r²SCAN predicts that the (10-11) facet of Bi3ScO6 (space group No. 148) has a surface energy σ of 0.48 J/m^2.
r2SCAN+rVV10 gives HfTa2O3(PO4)2F2 (space group No. 4) a bulk modulus B0 of 51 GPa.
r²SCAN gives Sm18Si4As17 (space group No. 166) a mean atomic volume of 25.4 Å^3/atom.
r²SCAN predicts that La5Nb2O12 (space group No. 12) has a net magnetization of 0.00 μ_B/atom.
r²SCAN gives Li2MgSiTe2Se2 (space group No. 7) a mean atomic volume of 27.3 Å^3/atom.
r²SCAN gives the (10-10) facet of WRu6Si (space group No. 187) a surface energy σ of 2.45 J/m^2.
r2SCAN, without spin-orbit coupling, over all directions gives LiZn2AlS4 (space group Pc) an electron effective mass m* of 0.29 mₑ.
r²SCAN gives interstitial He in CuZr2N3 (space group P63/mmc) a binding energy of a single interstitial He atom of -0.85 eV, an effective volume of one added helium atom of 0.0 Å^3 and a M_tot(host cell + one He atom) − M_tot(host cell) of 0.00 μB.
r2SCAN with spin-orbit coupling gives AgAu3Sc4O8 (space group No. 194) a Rashba contribution to the spin texture at the conduction band edge (r2SCAN) of 0.00 % and a r2SCAN VBM valley splitting of 0.000 meV.
r²SCAN gives Ag5V2O8 (space group No. 1) a G of 11 GPa and a Young's modulus E of 32 GPa.
r²SCAN predicts that the (113) facet of Hf3AlSi2 (space group No. 63) (slab: large) has an energy of hydrogen adsorption with the regularized-restored SCAN (r²SCAN) functional of -0.82 eV, an energy of nitrogen adsorption with the regularized-restored SCAN (r²SCAN) functional of -2.13 eV and a r²SCAN adsorption energy difference ΔE_H* − ΔE_N* of 1.32 eV.
r²SCAN predicts that LiYCo12Ni8AlB6 (space group No. 216) has a mean atomic volume of 10.0 Å^3/atom.
HSE gives Li5Ga11Sb6SiSe9S3 (space group No. 1) a computed minimum direct band gap of 1.92 eV.
r2SCAN+rVV10 gives CdZn4S5 (space group No. 82) an E_f of -0.93 eV/atom.
r²SCAN predicts that NaYIr4Si4 (space group P4/mmm) has a density ρ of 10.05 g/cc, a decomposition energy (negative if stable) of 13 meV atom⁻¹, a cohesive energy (E_coh) of 6.15 eV/atom and a DOS at the Fermi level of 0.29 per eV per atom.
derived from HSE06, and from the study of self-trapping (r2SCAN+rVV10, with the carrier's self-interaction removed), with any spin-orbit correction gives VO(AsO4) (space group No. 62) a computed electron polaron level relative to the valence band maximum, with any spin-orbit correction to Eg of 2.45 eV.
r2SCAN+rVV10 predicts that Na2Ca2SiTe (space group No. 166) has a mean atomic volume of 30.8 Å^3/atom.
r²SCAN predicts that the (131) facet of Ni2PtB3 (space group No. 63) (slab: large) has an energy of hydrogen adsorption with the regularized-restored SCAN (r²SCAN) functional of -0.73 eV, an energy of sulfur adsorption with the regularized-restored SCAN (r²SCAN) functional of -1.40 eV and a r²SCAN adsorption energy difference ΔE_H* − ΔE_S* of 0.67 eV.
r²SCAN gives monoclinic LaTaO4 an optical dielectric constant calculated with r2SCAN of 4.72. Measurements on it find an electronic permittivity of 4.63 (monoclinic P21/c, ceramic, 300 K, infrared reflectivity fit).
r²SCAN predicts that the (100) facet of Li3TaSe4 (space group No. 217) has an ionisation energy of 5.73 eV.
r²SCAN predicts that Hf12Al4C7 (space group No. 164) has a net magnetization of 0.00 μ_B/atom.
r²SCAN predicts that the (201) facet of Mo2GeB2 (space group No. 127) has a workfunction of 4.33 eV.
r²SCAN gives LiSrNi (space group No. 189) a mean atomic volume of 22.6 Å^3/atom.
r2SCAN+rVV10 predicts that CaPb2WO6 (space group No. 14) has a bulk modulus B0 of 134 GPa.
r²SCAN predicts that interstitial H (H_i) in ScTi2NbN4 (space group No. 65) has a M_tot(host cell + one H atom) − M_tot(host cell) of 0.00 μB.
r²SCAN gives Ru3ZnAl5 (space group No. 43) a net magnetization of 0.00 μ_B/atom.
r2SCAN+rVV10 predicts that the (010) facet of Cu2SiSe3 (space group No. 9) has a surface energy σ of 0.54 J/m^2.
r2SCAN+rVV10 gives Cs2K2MgIn2As4 (space group No. 57) a net magnetization of 0.00 μ_B/atom.
r²SCAN predicts that SnIr2O6 (space group Pmma) (remark: the magnetic order is undecided) has a net magnetization of 0.00 μ_B/atom.
r²SCAN gives the (0001) facet of Zr3N2Se2 (space group No. 194) a workfunction of 5.31 eV.
DFT-LDA predicts that Ni3In2Sb (space group No. 156) has a mean atomic volume of 16.3 Å^3/atom.
r2SCAN+U gives Sn8W8O33 (space group P1) an E_f of -1.94 eV/atom.